With r²SCAN+SOC, we obtain for a (100)-oriented tetragonal HfZrN₂O surface (I4mm, #107) (4.0 Å film) a calculated smallest direct gap of 3.682 eV. With DFT (PBEsol), we obtain for a (112̄0)-oriented trigonal CsCdBiBr₆ surface (P312, #149) (14.5 Å film) an ionization potential of 6.77 eV. Calculations on a (112̄0)-oriented trigonal InAl₂NAs₂ surface (P3m1, #156) (3.9 Å film) with DFT (PBEsol) yield an ionization potential of 5.31 eV. With hybrid DFT (HSE06), we obtain for a (101)-oriented tetragonal RbAuS₂ surface (P4/mbm, #127) (14.5 Å film) a calculated smallest direct gap of 1.938 eV. With DFT (PBEsol), we obtain for the point defect Si_Ga (site 2 of 2) in triclinic InGaP₂ (P1, #1) (1 in 8) a substitution energy of 1.25 eV. With r²SCAN+rVV10, we obtain for a (112̄0)-oriented hexagonal Ru₅Ni₃ surface (P6̄m2, #187) (4.0 Å film) a work function of 4.49 eV. With PBEsol+DMFT, we obtain for the point defect Co_Pt in hexagonal Y₂PtSi₃ (P6/mmm, #191) (1 in 4) a largest lasting moment of a d shell in the paramagnet of 0.160 μB and a largest instantaneous moment of a d shell of 1.379 μB. Calculations on the point defect V_F⁰ (site 1 of 3) in monoclinic MgInF₅ (C2/c, #15) (28-atom cell) with DD-RSH-CAM yield a calculated widest gap near the Fermi level of 5.938 eV, a calculated gap between filled and empty levels of 4.099 eV and a net spin moment of the cell of 1 μB. Calculations on a slab cut parallel to the (100) plane of CuNb₂O₆ (about 11 Å thick (on the ordered crystal's own axes)) with HISS (remark: not the ground state) yield a calculated band gap of 4.10 eV. With DFT (PBEsol), we obtain for a (112̄0)-oriented rhombohedral Ba₂PtNi surface (R3m, #160) (8.6 Å film) a mean distance to the nearest neighbour of 2.747 Å, a distance between the film's outermost nuclei of 6.676 Å and a shortest distance between two atoms of 2.406 Å. Calculations on tetragonal RbNaSe (P4/nmm, #129) with MGGAC yield an electron effective mass of 0.30 m_e. With SCAN+rVV10, we obtain for tetragonal ZrIn₂Al (I4/mmm, #139) a density of states within about 0.2 eV of the Fermi level of 0.323 states/eV per atom and a mean Fermi velocity of 6.810 10⁵ m/s. Calculations on tetragonal Ca₂Pd₄Ga₃Si (P4̄m2, #115) with MACE-MPA-0 (machine-learned potential) (remark: doubtful: it relaxed to a cell whose proportions differ from the given one's by over 8%) yield an elastic constant C44 of 23.25 GPa and a Poisson's ratio (Hill average) of 0.398. With hybrid DFT (HSE06), we obtain for the point defect V_Ti⁰ in cubic Ti₆PtAu (Pm3̄, #200) (32-atom cell, from the pure elements) (remark: doubtful: it includes the strain energy of another functional's geometry) a formation energy of 2.65 eV. Calculations on the point defect P_Cu in orthorhombic Cu₂GeSe₃ (1 in 10) with vdW-DF-C09 yield a density of states within about 0.4 eV of the Fermi level of 0.175 states/eV per atom. Calculations on the point defect Yᵢ⁰ in tetragonal YCoBN (P4/nmm, #129) (32-atom cell, from the pure elements) with DFT (r2SCAN) yield a formation energy of 9.02 eV. Calculations on a neutral Fe-on-Co antisite (8-fold site) in Fe2Co3 (I4/mmm) (25-atom cell) with DFT (PBEsol) yield a density of states within about 0.4 eV of the Fermi level of 0.845 states/eV per atom, a spin polarisation near the Fermi level of -53.38 %, a net spin moment of the cell of 52.66 μB and a largest spin moment on one atom of 2.708 μB. Calculations on the (0001) surface of YLuO3 (R-3) (5.0 Å film) with HISS yield a calculated smallest direct gap of 4.168 eV. Calculations on monoclinic CdAl₄As₄Se (Cm, #8) with DFT (r2SCAN) yield a calculated band gap of 1.90 eV. With SOGGA, we obtain for monoclinic Rh₄Co (C2/m, #12) (remark: doubtful: it includes the strain energy of another functional's geometry) a formation energy of 0.05 eV/atom. With r²SCAN+D3(BJ)-ATM, we obtain for monoclinic Cu₂Ga₄P₂Se₃S (C2, #5) a formation energy of -0.57 eV/atom. With DFT-LDA, we obtain for the point defect As_S in tetragonal Be₂SSe (P4̄m2, #115) (1 in 16) (remark: doubtful: it includes the strain energy of another functional's geometry) a substitution energy of 3.43 eV. With HSEsol+SOC, we obtain for a (112̄0)-oriented trigonal HfTiNbN₃ surface (P3m1, #156) (7.7 Å film) a density of states within about 0.2 eV of the Fermi level of 0.283 states/eV per atom. With DFT (PBEsol), we obtain for hexagonal Mn₄GaC₂As (P6̄m2, #187) a lowest optical phonon at the zone centre (negative if imaginary) of 95.20 cm⁻¹. Calculations on the point defect Ta_Rh⁰ (next to 4 Rh, 4 Ta and 4 Ti) in tetragonal Ti₂TaRh₃ (P4/mmm, #123) (24-atom cell) with vdW-DF3-opt2 yield a density of states within about 0.4 eV of the Fermi level of 0.975 states/eV per atom. Calculations on the point defect As_Nb in cubic Nb₃Au (Pm3̄n, #223) (1 in 24) with DFT (r2SCAN) yield a lattice constant a of 5.217 Å, a mean distance from the doped site to its 14 nearest neighbours of 3.044 Å and a change in volume per atom of -0.029 %. With HSE06+D3(BJ), we obtain for the point defect V_Te⁰ in trigonal HfSnS₂Te₂ (P3̄m1, #164) (24-atom cell, from the pure elements) (remark: doubtful: it includes the strain energy of another functional's geometry) a formation energy of 3.70 eV. With WC, we obtain for the point defect Cr_V in monoclinic CaV₂O₆ (C2/m, #12) (8.33% Cr) a calculated widest gap near the Fermi level of 1.642 eV and a calculated gap between filled and empty levels of 0.760 eV. Calculations on hexagonal TaCo₆Si₆ (P6/mmm, #191) with DFT (r2SCAN) yield a density of states within about 0.4 eV of the Fermi level of 0.496 states/eV per atom. With DFT (PBEsol), we obtain for the point defect Mgᵢ⁰ in hexagonal Mg₂Ni₃In₃ (P6₃/mcm, #193) (32-atom cell) a density of states within about 0.4 eV of the Fermi level of 0.324 states/eV per atom. With DFT (PBEsol), we obtain for the point defect Cu_Al in rhombohedral BiAlO₃ (R3c, #161) (1 in 8) a net spin moment of the cell of 1.998 μB and a largest spin moment on one atom of 0.884 μB. Calculations on Cd substituting for Ge in chalcopyrite ZnGeP2 (I-42d) (1 in 8) with DFT (PBEsol) yield a calculated widest gap near the Fermi level of 0.742 eV and a calculated gap between filled and empty levels of 0.000 eV. In the lab, undoped ZnGeP2 (I-42d) shows a band gap of 2.05 eV (experimental pseudodirect gap quoted from Landolt-Börnstein).